{"compound": "La3NS3", "space_group": "Pnma", "method": "HSE06", "calculated least direct gap [eV]": 2.10, "calculated band gap with spin-orbit coupling [eV]": 2.08}
{"compound": "strontium lanthanum aluminate", "space_group": "I4mm", "lab value": "SrLaAlO4 (tetragonal, I4/mmm): density 5.93 g/cm³", "method": "HSE06", "calculated least direct gap [eV]": 4.82, "calculated band gap with spin-orbit coupling [eV]": 4.58, "density [g/cm³]": 5.98, "energy above competing phases [meV/atom]": 7}
{"compound": "ordered Mg0.5Cd0.5Te", "space_group": "P-4m2", "method": "HSE06", "calculated least direct gap [eV]": 2.31, "calculated band gap with spin-orbit coupling [eV]": 2.02}
{"compound": "Cu2HgSeSiTe3", "space_group": "Cm", "method": "HSE06", "calculated least direct gap [eV]": 0.81}
{"compound": "Ba2O4V", "space_group": "P2_1/c", "method": "HSE06", "calculated least direct gap [eV]": 2.61}
{"compound": "Hg2O4Si", "space_group": "Pbcn", "method": "r2SCAN+D4", "calculated least direct gap [eV]": 2.53}
{"compound": "NaO4", "space_group": "P2/m", "method": "HSE06", "calculated least direct gap [eV]": 1.57, "density [g/cm³]": 1.75, "energy above competing phases [meV/atom]": 46}
{"compound": "Mg2Hg3Se5", "space_group": "I-4m2", "method": "HSE06", "calculated least direct gap [eV]": 1.09, "calculated band gap with spin-orbit coupling [eV]": 0.98}
{"compound": "In2Mg2SSe4", "space_group": "P-3m1", "method": "HSE06", "calculated least direct gap [eV]": 1.73, "calculated band gap with spin-orbit coupling [eV]": 1.60, "density [g/cm³]": 4.40, "energy above competing phases [meV/atom]": 38}
{"compound": "Pb2TeS", "space_group": "R-3m", "method": "r2SCAN+rVV10", "calculated least direct gap [eV]": 0.81}
{"compound": "CuGaSeTe", "space_group": "I2_12_12_1", "lab value": "CuGaSeTe (I-42d): band gap 1.4 eV (film, optical transmittance and reflectance), band gap 1.5 eV (film, optical transmittance and reflectance)", "method": "HSE06", "calculated least direct gap [eV]": 1.23, "calculated band gap with spin-orbit coupling [eV]": 1.05}
{"compound": "ordered Cd0.25Zn0.75Se", "space_group": "P-43m", "lab value": "Cd0.25Zn0.75Se (alloy, F-43m): band gap 2.46 eV (film, 15 K, photoluminescence)", "method": "HSE06", "calculated least direct gap [eV]": 2.15}
{"compound": "AgScSe2", "space_group": "P-3m1", "method": "HSE06", "calculated least direct gap [eV]": 2.13, "calculated band gap with spin-orbit coupling [eV]": 1.31}
{"compound": "Li2MnO4Sn", "space_group": "I-4m2", "method": "r²SCAN", "calculated least direct gap [eV]": 0.67}
{"compound": "CaF6K4", "space_group": "R-3c", "method": "HSE06", "calculated least direct gap [eV]": 8.39}
{"compound": "FHNaO4PSn", "space_group": "Pnma", "method": "HSE06", "calculated least direct gap [eV]": 4.96}
{"compound": "Ba3Bi2RuO9", "space_group": "P-1", "method": "HSE06", "calculated least direct gap [eV]": 1.33}
{"compound": "Y4Mo4O11", "space_group": "Pbam", "method": "HSE06", "calculated least direct gap [eV]": 0.73, "calculated band gap with spin-orbit coupling [eV]": 0.71}
{"compound": "BO3SbSr3", "space_group": "P6_3/mmc", "method": "HSE06", "calculated least direct gap [eV]": 3.02, "density [g/cm³]": 4.35, "energy above competing phases [meV/atom]": -54}
{"compound": "BaSrTi2O6", "space_group": "P4/mmm", "lab value": "BaSrTi2O6 (alloy, Pm-3m): smallest direct gap 3.96 eV (film, optical transmittance)", "method": "HSE06", "calculated least direct gap [eV]": 3.52, "density [g/cm³]": 5.68, "energy above competing phases [meV/atom]": 6}
{"compound": "LiScGeO4", "space_group": "Pnma", "method": "HSE06", "calculated least direct gap [eV]": 5.98}
{"compound": "thortveitite (Sc2Si2O7)", "space_group": "C2/m", "system": "no spin", "method": "r²SCAN", "calculated least direct gap [eV]": 5.13}
{"compound": "GaInO5Zn2", "space_group": "P6_3/mmc", "lab value": "band gap 3.16 eV (powder, diffuse reflectance)", "method": "HSE06", "calculated least direct gap [eV]": 3.06}
{"compound": "Ba5Ga6O14", "space_group": "Cmc2_1", "method": "HSE06", "calculated least direct gap [eV]": 4.64}